{"formula": "IrPtSi₂", "sg": "P2₁/m", "xc": "PBEsol", "cell volume per atom [Å3/atom]": 14.5}
{"formula": "Li5NCl2", "sg": "R-3m", "xc": "PET-MAD-S 1.6+D3(BJ) (machine-learned potential)", "cell volume per atom [Å3/atom]": 13.1}
{"formula": "GeSi₃", "sg": "R3m", "case": "-2% biaxial strain in the (0001) plane", "xc": "PET-OMat-S (machine-learned potential)", "cell volume per atom [Å3/atom]": 20.5}
{"formula": "NaMgAs", "sg": "P4/nmm", "case": "-0.75% uniaxial strain along [001]", "xc": "revPBE", "cell volume per atom [Å3/atom]": 24.2, "experimental value": "unstrained NaMgAs (P4/nmm): volume 23.26 Å³/atom (diffraction)"}
{"formula": "YReOs₂Si₂", "sg": "Cmmm", "case": "at 3 GPa", "xc": "PBE", "cell volume per atom [Å3/atom]": 16.3}
{"formula": "HfWZr₂Si₄", "sg": "Pm", "case": "-2% uniaxial strain along [010]", "xc": "PBEsol", "cell volume per atom [Å3/atom]": 16.1}
{"formula": "InScO₃", "sg": "P6₃/mmc", "xc": "PET-OMat-S (machine-learned potential)", "cell volume per atom [Å3/atom]": 13.2}
{"formula": "CuNi₃Sn₂Bi", "sg": "Cm", "case": "-1% uniaxial strain along [001]", "xc": "PET-OMat-S (machine-learned potential)", "cell volume per atom [Å3/atom]": 17.5}
{"formula": "Na₆O₂BrI", "sg": "P4/mmm", "xc": "PBE", "cell volume per atom [Å3/atom]": 20.4}
{"formula": "MoFeCo3Cu3", "sg": "P-4m2", "xc": "PBEsol", "cell volume per atom [Å3/atom]": 11.3}
{"formula": "silicon dioxide (SiO₂)", "sg": "C2/c", "case": "-4.5% uniaxial strain along [010]", "xc": "non-SCC DFTB (tight binding)", "cell volume per atom [Å3/atom]": 13.0, "experimental value": "unstrained SiO2 (C2/c): volume 17.22 Å³/atom (diffraction)"}
{"formula": "Fe₃Ni₂", "sg": "Fmmm", "case": "+1% biaxial strain in the (001) plane", "xc": "PBEsol", "cell volume per atom [Å3/atom]": 10.9}
{"formula": "Eu₂Si₅N₈", "sg": "Pmn2₁", "xc": "PBE+U", "cell volume per atom [Å3/atom]": 12.4, "experimental value": "volume 12.11 Å³/atom (293 K, diffraction)"}
{"formula": "cobalt (Co)", "sg": "Im-3m", "xc": "PBEsol", "cell volume per atom [Å3/atom]": 10.5, "experimental value": "Co (Fm-3m): volume 11.17 Å³/atom (diffraction)"}
{"formula": "zinc-blende GaSb", "sg": "F-43m", "case": "+2% biaxial strain in the (001) plane", "xc": "SevenNet-0 (machine-learned potential)", "cell volume per atom [Å3/atom]": 30.6}
{"formula": "VCuBr₂F", "sg": "P2/m", "case": "at 10 GPa", "xc": "r2SCAN", "cell volume per atom [Å3/atom]": 17.6}
{"formula": "ScNbCS", "sg": "R3m", "case": "-0.8% uniaxial strain along [0001]", "xc": "PBEsol", "cell volume per atom [Å3/atom]": 13.8}
{"formula": "Mg₃Cu₂O₄Cl₂", "sg": "I4/mmm", "xc": "rev-vdW-DF2", "cell volume per atom [Å3/atom]": 12.6}
{"formula": "CsCuCl3", "sg": "Pm-3m", "xc": "PBE", "cell volume per atom [Å3/atom]": 24.7, "experimental value": "CsCuCl3 (P6122): volume 26.94 Å³/atom (diffraction)"}
{"formula": "Ga4As3Bi", "sg": "Pmm2", "case": "+0.75% biaxial strain in the (001) plane", "xc": "GFN1-xTB (tight binding)", "cell volume per atom [Å3/atom]": 27.3}
{"formula": "MgZn₃O₄", "sg": "P3m1", "xc": "LDA", "cell volume per atom [Å3/atom]": 11.5}
{"formula": "Mn3Ir", "sg": "P63/mmc", "case": "-0.8% biaxial strain in the (11-20) plane", "xc": "PBEsol", "cell volume per atom [Å3/atom]": 11.2}
{"formula": "Mo₂S₃Se", "sg": "Imm2", "xc": "PBE+D3(BJ)", "cell volume per atom [Å3/atom]": 17.9}
{"formula": "Cd₃HgTe₄", "sg": "Pm", "case": "-3% uniaxial strain along [010]", "xc": "optB88-vdW", "cell volume per atom [Å3/atom]": 36.7}